TiVSiC$_{3}$ (space group P3m1, #156) | r2SCAN | ΔH$_{f}$: -0.15 eV/atom
SrCu2SiS4 (space group I-42m), +2.4% biaxial strain in the (001) plane | HISS | computed minimum direct energy gap: 2.839 eV | energy difference ΔE with respect to the unstrained lattice: 5.454 meV per atom | mean in-plane normal stress in the tension-positive convention: 1.917 GPa [lab value: unstrained SrCu2SiS4 (P31): smallest direct gap = 3.4 eV (powder, diffuse reflectance)]
wurtzite ZnTe (space group P6$_{3}$mc, #186), biaxially strained by +3% in the (11$\bar{2}$0) plane | PBEsol | mean atomic volume: 29.0 Å³ per atom [lab value: unstrained ZnTe (P63mc): volume = 27.59 Å³/atom (diffraction)]
Mg$_{3}$N$_{2}$ (space group R$\bar{3}$c, #167), +0.5% [0001] uniaxial strain | PBEsol | wavenumber of the lowest-lying optical phonon at the Brillouin zone centre (negative if imaginary): 221.6 cm-1 | average lattice thermal conductivity at 300 K: 14.75 W/(m·K) | 300 K lattice thermal conductivity (LTC) transverse to the c axis: 14.26 W/(m·K) | κ$_{L}$,c(300 K): 15.74 W/(m·K) | κ$_{l}$,avg (300 K, no isotope scattering): 15.40 W/(m·K)
GaZn$_{2}$SrSi (space group I4mm, #107) | TM | computed electronic band gap: 0.00 eV
MoW$_{2}$Zr$_{2}$Ta (space group Amm2, #38) | PBEsol (remark: without LO-TO splitting) | highest optical phonon frequency at Γ: 242 cm-1
GaCuRhCa$_{2}$ (space group Imm2, #44) | LDA | N(E) within ~0.2 eV of E$_{F}$: 0.513 states/eV per atom
SrBaGe$_{4}$P$_{4}$ (space group P2/m, #10) | rVV10 (remark: doubtful: so small a gap may close between the k-points) | computed electronic band gap: 0.03 eV
SnCdK$_{2}$S$_{4}$ (space group I$\bar{4}$2m, #121), biaxially strained by +0.5% in the (110) plane | r2SCAN (remark: without LO-TO splitting) | highest optical phonon frequency at Γ: 354 cm-1
V$_{2}$ZrO$_{4}$ (space group Imma, #74), same cell size and shape as TiV$_{2}$O$_{4}$ | PBEsol (remark: without LO-TO splitting) | highest optical phonon frequency at Γ: 717 cm-1
GaAuTi (space group F$\bar{4}$3m, #216) | r2SCAN-L | hole effective mass (harmonic mean over directions): 0.938 m_e
ScGdO$_{3}$ (space group Pnma, #62), +3% [100] uniaxial strain | PBEsol | largest single-site spin moment (m$_{max}$): 6.851 μ_B | energy difference ΔE with respect to the unstrained lattice: 7.987 meV per atom | uniaxial tensile stress (negative in compression): 6.971 GPa
V$_{2}$CPb (space group P6$_{3}$/mmc, #194), same cell size and shape as V$_{2}$CSn | PBEsol | N(E) within ~0.2 eV of E$_{F}$: 0.704 states/eV per atom
CdZnTe2 (space group Pmm2) | PBEsol (remark: without LO-TO splitting) | highest optical phonon frequency at Γ: 188 cm-1
CoFeSrSi$_{2}$ (space group I$\bar{4}$m2, #119), biaxially strained by +2.25% in the (001) plane | LDA | N(E) within ~0.2 eV of E$_{F}$: 0.576 states/eV per atom
Zn$_{3}$AuSc$_{3}$Si$_{2}$ (space group P$\bar{6}$2m, #189) | BEEF-vdW | ΔH$_{f}$: -0.61 eV/atom
KNaCaSn (space group F-43m) | B1WC | computed minimum direct energy gap: 1.780 eV
Ti$_{2}$Zr$_{4}$O$_{3}$ (space group C2/m, #12) | SevenNet-0 (machine-learned potential) | K$_{0}$: 213 GPa
Cu$_{2}$PtNiSr$_{4}$P$_{4}$ (space group Imm2, #44), biaxially strained by +2% in the (001) plane | HSE06 | energy difference ΔE with respect to the unstrained lattice: 7.497 meV per atom | mean in-plane normal stress in the tension-positive convention: 2.836 GPa
rock-salt CdS (space group Fm-3m), -1% biaxial strain in the (001) plane | HSE06 | computed minimum direct energy gap: 2.617 eV [lab value: unstrained CdS (P63mc): band gap = 2.5 eV (298 K)]
Hf3VCN3 (space group I4mm) | PBEsol (remark: not the ground state) | C$_{13}$: 119.9 GPa | C$_{33}$: 521.9 GPa | C$_{44}$: 154.0 GPa | largest single-site spin moment (m$_{max}$): 0.894 μ_B | VRH Poisson's ratio: 0.223 | speed of sound (longitudinal, polycrystalline): 6.424 km s⁻¹
HgI$_{2}$Cl (space group P1, #1) | rVV10 | K$_{0}$: 13 GPa
CsTiO6Cl (space group P312) | LDA (remark: doubtful) | hole effective mass (harmonic mean over directions): 2.864 m_e
8H-ZnS, biaxially strained by +0.8% in the (11$\bar{2}$0) plane | PBEsol | energy difference ΔE with respect to the unstrained lattice: 1.065 meV per atom | mean in-plane normal stress in the tension-positive convention: 1.111 GPa
Ba$_{2}$H$_{2}$BrI (space group P4mm, #99) | PBEsol | computed minimum direct energy gap: 2.654 eV
GaInS$_{2}$Se (space group Cmc2$_{1}$, #36), -2.25% [010] uniaxial strain | SevenNet-0+D3(BJ) (machine-learned potential) | wavenumber of the lowest-lying optical phonon at the Brillouin zone centre (negative if imaginary): 30.48 cm-1
RuIrW$_{2}$ (space group P4/mmm, #123) | BEEF-vdW | in-plane ρλ product: 5.086 10⁻¹⁶ Ω m² | out-of-plane (c-axis) ρλ product: 10.69 10⁻¹⁶ Ω m²
Mg2STe (space group I-42d) | r2SCAN | ΔH$_{f}$: -1.33 eV/atom
TaMoPtNi (space group Pmmm) | PET-OMat-S (machine-learned potential) (remark: without LO-TO splitting) | highest optical phonon frequency at Γ: 213 cm-1
SnHfO$_{4}$ (space group I$\bar{4}$m2, #119) | r2SCAN | mean atomic volume: 13.9 Å³ per atom
CaSrZnN2 (space group I4mm) | PBE0 | computed electronic band gap: 2.33 eV
Li2BaCaSb2 (space group P-3m1) | r2SCAN | wavenumber of the lowest-lying optical phonon at the Brillouin zone centre (negative if imaginary): 71.21 cm-1